Computed values

* Zr₂AlN(101̄0) surface [P6₃/mmc, No. 194], 8.5 Å thick layer: DFT-PBE surface energy σ 2.11 J m-2
* In₂Ga₂AlP₅ [R3m, No. 160]: DFT-PBEsol hole conductivity effective mass (directional harmonic mean) 0.214 m_e
* ZrGa2-type TiAl₂: DFT-PBEsol lattice parameter a 3.905 Å, b-axis length 12.06 Å, lattice parameter c 3.973 Å, ρ 3.614 g/cm^3, mean nearest-neighbour distance 2.713 Å, minimum interatomic distance 2.699 Å [lab value: a = 3.959, b = 12.094, c = 4.032 Å (diffraction, on the paper's own axes); TiAl2 (I41/amd): density 3.512 g/cm³ (X-ray density)]
* Ti₂CN [P4/mmm, No. 123], point defect v_Ti[0] (next to 4 C and 2 N), +1% biaxial strain in the (001) plane, 32-atom supercell: DFT-PBEsol DOS within ~0.4 eV of E_F 0.281 states/eV per atom
* brucite (MgH₂O₂), two-dimensional structure, layer number N = 1: SevenNet-0+D3(BJ) (machine-learned potential) cleavage energy 0.49 J m-2
* In₂Al₃As₄Sb [Cm, No. 8]: DFT-PBEsol m_e* 0.06 m_e
* Ti3CN2 [C2/m], (100) surface, 13.5 Å film: DFT-r2SCAN electron work function 3.50 eV
* SnGeN₂(010) surface [Ima2, No. 46], 11.5 Å thick layer: r²SCAN+rVV10 electron affinity χ 3.74 eV